DFT results

| Crystal | Symmetry | System | Method | Remark | Result | experiment |
|---|---|---|---|---|---|---|
| ScTaFeGe$_{2}$ | C2/m | - | HSE06 | - | calculated band gap 0.00 eV | - |
| C$_{18}$H$_{12}$AgS$_{12}$ | P-1 | - | LDA | - | formation energy 0.06 eV/atom | - |
| Zr$_{8}$Co$_{3}$Cu | C222 | - | PBEsol | - | volume 17.7 Å³/atom | - |
| SeBr$_{3}$ | Cm | using the TeBr$_{3}$ cell parameters | GLLB-SC | doubtful | mean electron effective mass 2.54 m_e | - |
| MgMn$_{5}$Se$_{6}$ | P-62m | - | HSE06 | - | density 4.329 g/cm³; mean distance to the nearest neighbour 2.601 Å; lattice constant a 7.806 Å; lattice constant c 5.617 Å; mean distance from the Mn site to its 5 nearest neighbours 2.685 Å | - |
| 2H-barium nickelate | P6$_{3}$/mmc | - | HSE06 | doubtful | mean electron effective mass 1.34 m_e | - |
| L12 Ag$_{3}$In | - | +2.4% [110] uniaxial strain | vdW-DF2 | - | calculated band gap 0.00 eV | - |
| barium zirconium selenide | I4/mcm | - | r²SCAN | - | elastic constant C11 95.01 GPa; elastic constant C12 38.70 GPa; elastic constant C13 45.36 GPa; elastic constant C33 127.4 GPa | - |
| MgZnSn$_{2}$As$_{4}$ | Fmm2 | - | SevenNet-0 (machine-learned potential) | - | volume 27.5 Å³/atom | - |
| carbon dioxide phase III | - | -1.2% [100] uniaxial strain | r²SCAN+D3(BJ) | - | volume 13.5 Å³/atom | unstrained CO2 (Pa-3): volume = 14.82 Å³/atom (150 K, diffraction) |
| cadmium telluride | P4$_{2}$/mnm | sheared by +2.25% between the [001] and [110] axes | PBEsol | - | hole mass (harmonic mean over directions) 0.198 m_e; energy relative to the unstrained cell 0.500 meV/atom; shear stress 0.238 GPa | unstrained CdTe (zincblende, F-43m): hole mass = 0.66 m_e |
| MnBi$_{2}$FeO$_{6}$ | R-3 | - | r²SCAN | - | density of states within about 0.2 eV of the Fermi level 0.232 states/eV per atom; spin polarisation near the Fermi level -54.79 %; largest spin moment on one atom 3.600 μB | - |
| Ta$_{2}$AuAl | I4/mmm | - | PET-MAD-S 1.6 (machine-learned potential) | - | shear modulus (Hill average) 54.73 GPa; Young's modulus (Hill average) 149.5 GPa; elastic constant C11 222.5 GPa; elastic constant C12 206.9 GPa; elastic constant C13 128.2 GPa; elastic constant C33 294.3 GPa | - |
| Mn$_{3}$CoPtNi$_{7}$ | Pmm2 | - | r²SCAN | - | net magnetic moment 1.48 μB/atom | - |
| C40 tantalum disilicide | - | - | HSE12s | - | calculated band gap 0.00 eV | band gap = 0 eV (a metal, no gap) |
| RbLiTiF$_{6}$ | P312 | - | HSE06 | - | formation energy -3.42 eV/atom | - |
| Ga$_{2}$AlP$_{3}$ | Cm | ordered, space group Cm, 44% unlike pairs | PBE0@PBE | - | calculated band gap 2.85 eV | - |
| zinc hexafluorotitanate | Fm-3m | - | LC-ωPBE | - | calculated band gap 12.34 eV | - |
| Ti$_{6}$In$_{2}$O | P-3m1 | initialized in the P-3m1 phase | MACE-MPA-0 (machine-learned potential) | - | bulk modulus 124 GPa | - |
| IrSF | P3m1 | - | HSE06+D3 | - | bulk modulus 52 GPa | - |
| Li$_{3}$CdSc$_{8}$Ni$_{4}$ | I4/mmm | - | r²SCAN | - | density 4.033 g/cm³; mean distance to the nearest neighbour 2.805 Å; lattice constant a 6.374 Å; lattice constant c 14.75 Å; mean distance from the Cd site to its 14 nearest neighbours 3.229 Å | - |
| spinel CuCr$_{2}$Se$_{4}$ | - | uniaxial ε_[111] = -2.25%, ε$_{⊥}$ = 0 | PBEsol | - | net magnetic moment 0.73 μB/atom | unstrained CuCr2Se4 (spinel, Fd-3m): saturation moment per atom = 0.706 μB (4 K) |
| indium antimonide | Cmcm | +1% biaxial strain parallel to (100) | PBEsol | - | volume 27.5 Å³/atom | unstrained InSb (F-43m): volume = 34.12 Å³/atom (diffraction) |
| HfSn2PtS8 | P3m1 | +1.2% biaxial strain in the (0001) plane | rev-vdW-DF2 | - | volume 22.2 Å³/atom | - |
| NiCuAl$_{2}$ | Imm2 | - | MACE-MPA-0 (machine-learned potential) | - | volume 12.9 Å³/atom | - |
| ordered NiSi$_{0.25}$Ge$_{0.75}$ | Pm | +1.5% biaxial strain parallel to (010) | r²SCAN | - | volume 13.1 Å³/atom | - |
| CdAl$_{2}$B$_{6}$ | P6/mmm | - | PET-OMAD-S (machine-learned potential) | - | elastic constant C44 3.05 GPa; Poisson's ratio (Hill average) 0.342 | - |
| Cu$_{2}$SnTe$_{3}$ | Imm2 | +0.5% biaxial strain parallel to (010) | HSE06 | doubtful | calculated band gap 0.27 eV | - |
| Cs$_{2}$TcF$_{6}$ | P-3m1 | - | LDA | doubtful: it includes the strain energy of another functional's geometry | formation energy -2.80 eV/atom | - |
| Pd$_{2}$P | Cmc2$_{1}$ | - | MACE-MPA-0 (machine-learned potential) | - | bulk modulus 139 GPa | - |
| La$_{3}$Ag$_{2}$NiSn$_{3}$ | P-62m | - | PBEsol | - | lowest optical phonon at the zone centre (negative if imaginary) 74.63 cm⁻¹ | - |
| Hf$_{4}$FeCuP$_{2}$ | Pm | - | r²SCAN | - | density of states within about 0.2 eV of the Fermi level 0.573 states/eV per atom | - |